DFT results

DFT (PBEsol) predicts that a freestanding sheet of Y2Se3 (same cell size and shape as Bi2Se3) has a calculated lowest direct band-gap energy E_dir of 2.371 eV.
LAK gives La2YAl3O9 (space group P4/mmm) a calculated lowest direct band-gap energy E_dir of 4.234 eV.
DFT (PBE) gives ordered CuAl0.5Ga0.5Se2 (space group P-3m1) a calculated lowest direct band-gap energy E_dir of 0.645 eV.
DFT (r2SCAN) gives Pb2ZrSnO6 (space group Pmm2) (on the lattice of Pb2ZrTiO6) a calculated lowest direct band-gap energy E_dir of 3.178 eV.
PBE0 gives cubic CdS (space group F-43m) a calculated lowest direct band-gap energy E_dir of 2.719 eV. In the lab, it shows a band gap of 2.42 eV (sphalerite, 298 K).
revTPSS predicts that a freestanding sheet of PbBi2Te4 has a calculated lowest direct band-gap energy E_dir of 1.347 eV.
HSE06@PBE predicts that AlLuO3 (space group C2/m) has a calculated lowest direct band-gap energy E_dir of 4.725 eV.
DFT (LDA) predicts that B1 NaBr has a calculated lowest direct band-gap energy E_dir of 4.087 eV. Experimentally, it has an optical gap of 6.7 eV (lowest absorption peak).
revTPSS gives MgZn2S2Se (space group P3m1) a calculated lowest direct band-gap energy E_dir of 2.011 eV.
B3LYP gives ordered Hf0.5Ti0.5SiC2 (space group P3m1) (+1.5% equibiaxial strain in (0001)) a calculated lowest direct band-gap energy E_dir of 2.427 eV.
HSE06@PBE predicts that ordered Cd0.25Zn0.75O (space group Pm) (uniaxially strained by +2% along [010], zero transverse strain) has a calculated lowest direct band-gap energy E_dir of 1.950 eV. Measurements on Cd0.25Zn0.75O (alloy, P63mc) find a band gap of 2.46 eV (film, near-band-edge luminescence).
B3LYP predicts that InGa3As2Sb2 (space group Cmm2) (+2% biaxial strain in the (001) plane) has a calculated lowest direct band-gap energy E_dir of 0.707 eV.
hybrid DFT (HSE06) predicts that ordered Ge0.25Si0.75 (space group P3m1) (+1% equibiaxial strain in (10-10)) has a calculated lowest direct band-gap energy E_dir of 1.226 eV.
GLLB-SC gives ordered GaP0.5As0.5 (space group P3m1) (+3% equibiaxial strain in (0001)) a calculated lowest direct band-gap energy E_dir of 1.012 eV. Measurements on GaP0.5As0.5 (alloy, F-43m) find a smallest direct gap of 2.04 eV (polycrystal, 1e+17 carriers per cm³, 300 K, electroreflectance).
hybrid DFT (HSE06) gives tetragonal BaTiO3 (+1.5% equibiaxial strain in (001)) a calculated lowest direct band-gap energy E_dir of 3.624 eV. When unstrained BaTiO3 (tetragonal, P4mm) is measured, the smallest direct gap is 3.13 eV (single crystal, 298 K, from k^2 extrapolation, optical absorption edge).
GW (G₀W₀@PBEsol) predicts that 3C-SiC has a calculated lowest direct band-gap energy E_dir of 5.585 eV. In the lab, SiC (F-43m) shows a smallest direct gap of 6.0 eV (3C, 298 K).
DFT (PBEsol) predicts that NaAsSeTe (space group R3m) has a calculated lowest direct band-gap energy E_dir of 1.203 eV.
GW (G₀W₀@PBE) gives SrHF (space group F-43m) (+0.75% equibiaxial strain in (001)) a calculated lowest direct band-gap energy E_dir of 7.591 eV.
DFT (PBE) predicts that Hf2Si2SO7 (space group Cm) (+5.4% shear strain between [100] and [010]) has a calculated lowest direct band-gap energy E_dir of 3.667 eV.
DFT (LDA) gives ordered Hf0.25Zr0.5Ti0.25O2 (space group Cmm2) (biaxially strained by -4.5% in the (001) plane, cell otherwise fixed) a calculated lowest direct band-gap energy E_dir of 2.795 eV.
DFT (LDA) predicts that YScAlN3 (space group Imm2) (on the lattice of YScGaN3) has a calculated lowest direct band-gap energy E_dir of 1.095 eV.
DFT (PBE) gives MgZn2O3 (space group P3m1) (+1.5% equibiaxial strain in (0001)) a calculated lowest direct band-gap energy E_dir of 1.191 eV. Experimentally, MgZn2O3 (alloy, P63mc) has a band gap of 3.99 eV (film, optical transmission).
HSE06@PBE gives Sn2HfGeSi2N8 (space group Pm) (+1.6% equibiaxial strain in (001)) a calculated lowest direct band-gap energy E_dir of 2.920 eV.
HSE06@PBE gives Cd3STe2 (space group Cm) (-2.4% equibiaxial strain in (001)) a calculated lowest direct band-gap energy E_dir of 0.882 eV.
GW (G₀W₀@PBE) gives CuPt-ordered Ga0.5Al0.5As a calculated lowest direct band-gap energy E_dir of 1.680 eV.
PBE0@PBE predicts that Ge3HfO8 (space group Immm) has a calculated lowest direct band-gap energy E_dir of 4.124 eV.
PBE0@PBE predicts that WMoO6 (space group Pmm2) (at 20 GPa) has a calculated lowest direct band-gap energy E_dir of 2.730 eV.
DFT (PBEsol) predicts that Al3PAsSb (space group P3m1) (strained +0.75% in shear between [0001] and [11-20]) has a calculated lowest direct band-gap energy E_dir of 0.628 eV.
hybrid DFT (HSE06) predicts that Ba3CdTa2O9 (space group P-3m1) has a calculated lowest direct band-gap energy E_dir of 5.075 eV.
revTPSS predicts that ordered PbZr0.5Ti0.5O3 (space group I4mm) has a calculated lowest direct band-gap energy E_dir of 2.620 eV.
PBE0@PBE gives Ga2B3N3As2 (space group Cm) a calculated lowest direct band-gap energy E_dir of 2.408 eV.
LDA (VWN) predicts that GeO (space group P4/nmm) has a calculated lowest direct band-gap energy E_dir of 1.723 eV.